Calculated properties

| crystal | symmetry | system | theory | volume [Å³ per atom] | experiment |
|---|---|---|---|---|---|
| ordered Si0.5Sn0.5 | Cm, No. 8 | -0.75% biaxial strain in the (001) plane | GFN1-xTB (tight binding) | 26.6 | - |
| L12 Au3Ni | - | at 4 GPa | GGA-PBEsol | 15.3 | - |
| Au4 P3 Pb2 Sb1 | Cm, No. 8 | -1% uniaxial strain along [100] | PET-MAD-S 1.6 (machine-learned potential) | 23.4 | - |
| ZnAl2O4 spinel | Fd-3m | +3% biaxial strain in the (001) plane | MACE-MPA-0 (machine-learned potential) | 10.0 | unstrained ZnAl2O4 (Fd-3m): volume = 9.44 Å³/atom (diffraction) |
| In1 La1 N2 | P4/mmm, No. 123 | at 3 GPa | PET-OMat-S (machine-learned potential) | 16.0 | - |
| O3 Sc1 Y1 | R3c, No. 161 | - | r²SCAN | 12.9 | - |
| MgHg3Zn4S8 | Pm | +2.25% uniaxial strain along [100] | SevenNet-0 (machine-learned potential) | 23.2 | - |
| Ge1 Ni2 Pd2 Si3 | Pm, No. 6 | - | GGA-PBE | 14.1 | - |
| N6 Nb2 Ta3 V1 | P-6, No. 174 | +1% uniaxial strain along [0001] | GGA-PBE | 11.3 | - |
| Be2GaN2Cl | P-6m2 | - | PET-OMAD-S+D3(BJ) (machine-learned potential) | 9.6 | - |
| CsCl-type CsBr | Pm-3m, No. 221 | - | DFT-LDA | 35.3 | - |
| alpha-Ge | - | - | rev-vdW-DF2 | 23.9 | volume = 22.63 Å³/atom (diffraction) |